DFT results

TaNb2N3 in Imm2, No. 44, O_N (site 4 of 4), 1 in 12 | DFT-HSE06 (remark: doubtful: it includes the strain energy of another functional's geometry) | ΔE_sub: -0.7 eV
Ti3MoRh(001) surface in Cmcm, No. 63, 6.6 Å film | DFT-PBEsol | DOS within ~0.2 eV of EF: 0.892 states/eV per atom
LaNi3Zn2, slab model of the (110) surface, about 12 Å thick (on the ordered crystal's own axes), with Co for the outermost Ni | DFT-HSE06 | DOS within ~0.2 eV of EF: 0.349 states/eV per atom | degree of spin polarisation around EF: -8.83 % | highest spin moment of any atom: 1.868 Bohr magnetons
Ba2CdB2O6 in C2/m, (100) surface, 4.2 Å film | DFT-HSE06 | theoretical band gap: 3.5 eV
La2GeI2 in C2/m, No. 12 | rev-vdW-DF2 | mean atomic volume: 37 A^3/atom [measured: La2GeI2 (P-3m1): volume 37.29 Å³/atom (diffraction)]
BaIr8P4(110) surface in I4/m, No. 87, 22.0 Å film | r2SCAN+SOC | DOS within ~0.2 eV of EF: 0.370 states/eV per atom
Nb4CrFeB4 in P4/m, No. 83 | DFT-r2SCAN | DOS within ~0.4 eV of EF: 0.327 states/eV per atom | degree of spin polarisation around EF: 2.12 % | G_VRH: 185.4 GPa | Young's modulus E in the Hill approximation: 448.5 GPa | highest phonon frequency at q = 0 for the cell used in the calculation: 711.5 cm⁻¹ | highest spin moment of any atom: 2.353 Bohr magnetons
Ga5Al3P5As3 in Pm, No. 6 | HSE03 | theoretical largest spacing between adjacent energy levels near the Fermi level: 0.997 eV | theoretical HOMO-LUMO gap: 0.997 eV